| formula | space group | case | measured | method | result |
|---|---|---|---|---|---|
| FePt₂TaO₈ | Immm | temperature: 300, mass of: Ta, mass: 121.8 | - | Boltzmann equation in the hybrid HSE06, with Ta's mass set to 121.8 | mean width of the phonons, as a share of their frequency, at 300 K by the Boltzmann equation in HSE06, with one element's mass changed 1.17 %; share of the lattice thermal conductivity that is tunnelling between modes at 300 K by the Boltzmann equation in HSE06, with one element's mass changed 1.29 %; share of the heat-carrying phonons' scattering that is by four-phonon collisions at 300 K by the Boltzmann equation in HSE06, with one element's mass changed 4.9 %; free path beyond which half of the heat is carried at 300 K by the Boltzmann equation in HSE06, with one element's mass changed 101.1 nm |
| FeCo₃B₄ | Pmn2₁ | - | - | r2SCAN | net magnetic moment 0.0 μB per atom |
| LaIrSe₂S | Pnma | - | - | HSE06+D3 | theoretical band gap 1.4 eV |
| CsKMgBr₂Cl₂ | Pmc2₁ | - | - | r2SCAN | density 3.21 g/cm³; energy above competing phases 63 meV/atom; cohesive energy 3.26 eV/atom |
| AlGeSe | R-3m | - | - | HSE06 | theoretical band gap 1.4 eV |
| Nb₃Te₄ | P6₃/m | - | bulk modulus = 70 GPa (synchrotron powder X-ray diffraction in a diamond anvil cell) | r²SCAN+rVV10 | bulk modulus 66 GPa |
| Bi₂OF₄(010) surface | P1̄ | - | - | r²SCAN+rVV10 | surface energy 0.4 J/m² |
| Nb₇VC₈ | Fm3̄m | - | - | r2SCAN | net magnetic moment 0.1 μB per atom |
| YTh3C2As2 | R-3m | - | - | PBEsol | net magnetic moment 0.0 μB per atom |
| PdIr3O8 | Cmmm | - | - | r2SCAN | net magnetic moment 0.0 μB per atom |
| Li₁₂Ca₂La₂Te₃ | P4/nmm | - | - | r2SCAN | least plasma energy over polarisations 0.51 eV; ratio of the second-greatest to the greatest of the three principal plasma energies 1; share of sunlight that a flat surface absorbs 26 %; transmittance of daylight through a film 10 nm thick 80 %; plasmonic quality −ε1/ε2 at 800 nm 4.86; reflectance at 800 nm 89 % |
| CdIn₂Sn | P4/mmm | - | - | r²SCAN, from the Fermi surface | mean plasma frequency 9.31 eV |